ordered Hf0.5Zr0.5O2 in I41md, no. 109, substitutional Sc on the Hf site (ScHf), 1/4 substitution; r2SCAN+rVV10 (remark: doubtful: the cells may differ in a second way, such as a distortion that only some of them made, so their differences needn't come from the stated change); computed widest gap near the Fermi level: 3.769 eV; computed gap between filled and empty levels: 0.122 eV
BaBiS2F in P4/nmm, no. 129; DFT (LDA); computed band gap: 0.74 eV
wurtzite boron phosphide in P63mc, no. 186, (10-10) surface plane, 16.5 Å thick layer; HSE06@PBE; computed smallest direct gap: 2.184 eV [observed: BP (F-43m): smallest direct gap = 4.25 eV (film, photo- and electroreflectance)]
Tl5Te2Br in I4/mcm, Cl substituting for Br, 1 in 4; DFT (LDA) (remark: doubtful: it includes the strain energy of another functional's geometry); substitution energy: -0.04 eV
FeCoNiAl in F-43m, no. 216, neutral Ni antisite on the Al site (NiAl), 32-site supercell; DFT-r2SCAN; mean outward shift of the defect site's first shell of neighbours: 0.011 Å; largest shift of a host atom: 0.043 Å
Ti3Ni in Imm2, no. 44; DFT-r2SCAN; density of states within about 0.4 eV of the Fermi level: 1.091 states/eV per atom
TaMo3S4Se4 in Pm, sheet, 2 layers; r2SCAN+SOC; density of states within about 0.2 eV of the Fermi level: 0.265 states/eV per atom
Zr3Pd2In in P4/mmm, neutral Pd vacancy, 24-atom cell, from the pure elements; PET-OMAD-S (machine-learned potential) (remark: doubtful: it relaxed to a cell whose proportions differ from the given one's by over 8%); defect formation energy: 2.45 eV
Y6AuSe5 in C2/m, no. 12, (010) surface plane, 12.1 Å thick layer; vdW-DF-C09; density of states within about 0.2 eV of the Fermi level: 0.429 states/eV per atom
KAs4O6Br in P6/mmm, Cd substituting for As, 1 in 12; DFT-r2SCAN; lattice constant a: 5.332 Å; lattice constant c: 9.179 Å; mean distance from the doped site to its 3 nearest neighbours: 2.192 Å; change in volume per atom: 4.183 %
Ta3W3SiGe2 in P-6, no. 174; DFT-r2SCAN; energy of formation: -0.23 eV per atom
Pd2PtGe2 in Cmc21, no. 36; HSEsol; computed band gap: 0.00 eV
MgYPt2 in Fm-3m, neutral Pt vacancy, 32-atom cell, from the pure elements; r2SCAN+D3(BJ)+SOC (remark: doubtful: it includes the strain energy of another functional's geometry); defect formation energy: 1.50 eV
W3VS7Se in Pm, no. 6, neutral S vacancy defect (Va_S) (site 3 of 7), 24-site supercell; r2SCAN+D3(BJ); density of states within about 0.4 eV of the Fermi level: 0.209 states/eV per atom; spin polarisation near the Fermi level: -16.30 %; net spin moment of the cell: 1.553 μB; largest spin moment on one atom: 0.905 μB
wolframite-type magnesium molybdate, substitutional Ga on the Mg site (GaMg), 1/4 substitution; MS-B86bl; net spin moment of the cell: 1 μB; largest spin moment on one atom: 0.485 μB
Mg3WRh4 in I4/mmm, no. 139, (100) surface plane, 8.7 Å thick layer; DFT-r2SCAN; surface energy: 1.90 J/m²
Pb2SnSSe2 in Cm, no. 8; EV93; computed band gap: 0.28 eV
Cr2Si2O7 in C2/m, Zn substituting for Cr, 1 in 6; GAM (remark: not the ground state); net spin moment of the cell: 14 μB; largest spin moment on one atom: 2.951 μB
Mg3NiO4 in Pm-3m, no. 221; DFT-PBEsol; largest spin moment on one atom: 1.280 μB
ordered Ba0.5Sr0.5O in P-6m2, no. 187, (11-20) surface plane, 5.5 Å thick layer; DFT-HSE06; electron affinity: 1.28 eV
Mg4AlNbO8 in F-43m, neutral Nb vacancy, 56-atom cell; r2SCAN+rVV10; computed widest gap near the Fermi level: 2.809 eV; computed gap between filled and empty levels: 0.000 eV
Y2Sc5N7 in C2/m, no. 12; DFT-r2SCAN; volume: 12.4 Å³ per atom
zinc silicate phase II, substitutional Be on the Si site (BeSi), 1/6 substitution; r2SCAN+rVV10; substitution energy: 5.98 eV
SrMn2Sb2 in P-3m1, Sn substituting for Sb, 1 in 12; DFT-PBEsol; substitution energy: 0.83 eV
SrCaMgAsSb in Cmc21; TPSS (remark: doubtful: it includes the strain energy of another functional's geometry); energy of formation: -1.08 eV per atom
Ga3AlP2As2 in Amm2, no. 38, neutral As self-interstitial (As_i), 32-site supercell; DFT-PBEsol (remark: doubtful: the moment doesn't fit the electron count, so bands are partly filled on this k-mesh); net spin moment of the cell: 0.778 μB; largest spin moment on one atom: 0.130 μB
MgHgS2 in Cm, (010) surface, 7.6 Å film; DFT-HSE06; electron affinity: 3.91 eV
Sc6CN2 in C2/m; DFT-PBEsol; elastic Debye temperature: 539.4 K
Y6SbTe3S2 in C2/m, no. 12, (010) surface plane, 12.3 Å thick layer; PET-MAD-S 1.6 (machine-learned potential); surface energy: 0.97 J/m²
Bi2Si2O7 in C2/m; DFT-HSE06; volume: 13.9 Å³ per atom
Cs4AuCuAs2 in C2/m, no. 12, neutral Cu antisite on the Au site (CuAu), 32-atom supercell, referenced to the pure elements; OFR2 (remark: doubtful: it includes the strain energy of another functional's geometry); defect formation energy: 0.76 eV
MgPdGa in P-62m, no. 189, (10-10) surface plane, 8.5 Å thick layer; DFT-PBEsol; surface energy: 1.20 J/m²